{"formula": "K2Fe3CuAs4", "sg": "Ima2", "xc": "r²SCAN+rVV10", "volume per atom [Å³ per atom]": 21}
{"formula": "TlCr2RuO8", "sg": "C2/m", "xc": "r²SCAN", "volume per atom [Å³ per atom]": 15}
{"formula": "CsHfF5", "sg": "P4/mmm", "xc": "r²SCAN", "volume per atom [Å³ per atom]": 22}
{"formula": "RbIO4", "sg": "I41/a", "xc": "r²SCAN", "volume per atom [Å³ per atom]": 19, "experiment": "volume 19.04 Å³/atom (diffraction)"}
{"formula": "NaLi2Bi", "sg": "Fm-3m", "xc": "r²SCAN+rVV10", "volume per atom [Å³ per atom]": 21}
{"formula": "Gd2FeSc2Cl4", "sg": "Cc", "xc": "r²SCAN", "volume per atom [Å³ per atom]": 24}
{"formula": "BiSbI2", "sg": "C2/m", "xc": "r²SCAN+rVV10", "volume per atom [Å³ per atom]": 39}
{"formula": "CsHgBi", "sg": "Cmcm", "xc": "PBE", "volume per atom [Å³ per atom]": 50}
{"formula": "SiO2", "sg": "I213", "xc": "r²SCAN", "volume per atom [Å³ per atom]": 19, "experiment": "SiO2 (P3121): volume 12.58 Å³/atom (diffraction)"}
{"formula": "Li3MgTaO5", "sg": "P-1", "xc": "r²SCAN", "volume per atom [Å³ per atom]": 9}
{"formula": "CsLiCdS2", "sg": "P3m1", "xc": "r²SCAN", "volume per atom [Å³ per atom]": 26}
{"formula": "LuCuZn3Te5", "sg": "P3m1", "xc": "r²SCAN", "volume per atom [Å³ per atom]": 28}
{"formula": "CsNaPtAs2", "sg": "Cmcm", "xc": "r²SCAN+rVV10", "volume per atom [Å³ per atom]": 27}
{"formula": "Rb2NaLuBr6", "sg": "P21/c", "xc": "r²SCAN+rVV10", "volume per atom [Å³ per atom]": 33}
{"formula": "Mn2NI", "sg": "Pna21", "xc": "r²SCAN+rVV10", "volume per atom [Å³ per atom]": 20}
{"formula": "LaIrAl2Si", "sg": "I4mm", "xc": "r²SCAN", "volume per atom [Å³ per atom]": 19}
{"formula": "Ni5Ga4", "sg": "P-31m", "xc": "r²SCAN", "volume per atom [Å³ per atom]": 12}
{"formula": "ZrMn6Sn6", "sg": "P6/mmm", "xc": "r²SCAN", "volume per atom [Å³ per atom]": 19}
{"formula": "Mn6Co6BP5", "sg": "Pm", "xc": "r²SCAN", "volume per atom [Å³ per atom]": 11}
{"formula": "NiMnAc2O6", "sg": "Fm-3m", "xc": "r²SCAN+U", "volume per atom [Å³ per atom]": 12}
{"formula": "spinel ZnMn2O4", "xc": "r²SCAN+U+rVV10", "volume per atom [Å³ per atom]": 11, "experiment": "volume 10.80 Å³/atom (diffraction)"}
{"formula": "Lu2HgF8", "sg": "Cm", "xc": "HSE06", "volume per atom [Å³ per atom]": 13}
{"formula": "Zr2Cd", "sg": "I4/mmm", "xc": "r²SCAN", "volume per atom [Å³ per atom]": 22}
{"formula": "Pb2MgTeO6", "sg": "Fm-3m", "xc": "r²SCANh", "volume per atom [Å³ per atom]": 13, "experiment": "volume 12.72 Å³/atom (diffraction)"}